r²SCAN run on Mn5Fe3As4 (space group P-42m) finished: E_form = -0.33 eV atom⁻¹
r²SCAN run on (510) Li10Mg3Zn7N10 surface (space group C222) finished: surface energy per unit area = 1.23 J m⁻²
HSE run on Nb2O5 (space group C2/m) finished: calculated smallest direct gap = 1.34 eV; vs experimental value: Nb2O5 (orthorhombic, Pbam): band gap = 3.5 eV
r²SCAN run on GdGe39PSe8S31 (space group P1) finished: bulk modulus B = 21 GPa
r2SCAN+rVV10 run on Cs2K2MgIn2As4 (space group Pbcm) finished: degree of elongation of the equilibrium particle shape = 2.4, flatness of the minimum-surface-energy crystal shape = 1.16, surface area fraction of the dominant form on the equilibrium crystal shape = 31 %, average surface energy of the equilibrium crystal shape = 0.31 J m⁻², 5 nm particle formation energy = -0.583 eV atom⁻¹, equilibrium morphology sphericity = 0.84
r²SCAN run on (103) ThCr2Si2-type SmNi2As2 surface, NM calculation finished: surface energy per unit area = 0.71 J m⁻²
r²SCAN run on Mg4V2O9 (space group P-3c1), (10-14) surface finished: ionisation energy = 6.48 eV
r²SCAN run on Zr26Ni27Sn26Sb (space group F-43m) finished: calculated density = 7.73 g/cm3, formation energy with respect to competing phases = 35 meV atom⁻¹, cohesive energy = 5.22 eV atom⁻¹
r²SCAN run on Ca2AuSi3 (space group Fmmm), neutral point defect Vac(Ca) finished: vacancy-induced change in total magnetic moment = 0.00 Bohr magnetons
r²SCAN run on Sc3Mn3Al7Si5 (space group P63/mmc) finished: average volume per atom = 14.7 A^3/atom; vs experimental value: volume = 15.24 Å³/atom (299 K, diffraction)
r2SCAN+U run on PbCu7W8O32 (space group P1) finished: E_form = -1.75 eV atom⁻¹
r²SCAN run on TaMoN2 (space group C2/m) finished: bulk modulus B = 309 GPa
r2SCAN+rVV10 run on RbTm5S8 (space group C2/m) finished: average volume per atom = 25.3 A^3/atom
r²SCAN run on Os2TiGe (space group Fm-3m) finished: modulus of rigidity = 133 GPa, elastic modulus (E) = 344 GPa
r2SCAN+rVV10 run on ZrSeS (space group Imma) finished: E_form = -1.67 eV atom⁻¹
r²SCAN run on YNiGa (space group Pnma), (210) surface, no spin finished: vacuum work function = 3.44 eV
HSE run on Ga4As2O9 (space group Pbam) finished: calculated smallest direct gap = 4.86 eV, calculated band gap with SOC = 4.86 eV, calculated density = 5.12 g/cm3, formation energy with respect to competing phases = 14 meV atom⁻¹
r²SCAN run on YIr5 (space group P6/mmm) finished: calculated density = 16.92 g/cm3, formation energy with respect to competing phases = 133 meV atom⁻¹, cohesive energy = 6.90 eV atom⁻¹, N(EF) = 1.15 per eV per atom
HSE06+D3 run on W2SbAs3S4 (space group Pc) finished: calculated smallest direct gap = 1.13 eV, calculated band gap with SOC = 0.86 eV, calculated density = 7.14 g/cm3, formation energy with respect to competing phases = 67 meV atom⁻¹
PET-MAD, on structures that it relaxed and DFT didn't run on (0001) Co3GaGe2 surface (space group P6/mmm) (remark: on (0001), O next to Ge, H to Co) finished: dissociative adsorption barrier of gas-phase H2O (MLIP, on MLIP-relaxed structures) = 0.72 eV, ΔE‡(H2O* dissociation, MLIP//MLIP) = 0.89 eV, transition-state energy for H2O dissociation (MLIP energies and geometries) = 0.72 eV, MLIP energy of adjacent coadsorbed H2O fragments (MLIP-relaxed structures) = -0.78 eV
r²SCAN run on Sc5Ti2Al13 (space group P4/mmm), (001) surface finished: surface energy per unit area = 1.26 J m⁻²
HSE run on LiBaMgAlSiN4 (space group P42) finished: calculated smallest direct gap = 2.93 eV
r²SCAN run on (100) AgCr2F7 surface (space group P-1) finished: surface energy per unit area = 0.66 J m⁻²
r²SCAN run on La3Ge2Si (space group Cmcm), (021) surface (remark: on (021), next to La and Si, at a higher saddle than the lowest, with the bond at 1.83 Å) finished: transition-state (TS) energy for N2 splitting at the r2SCAN level = -0.42 eV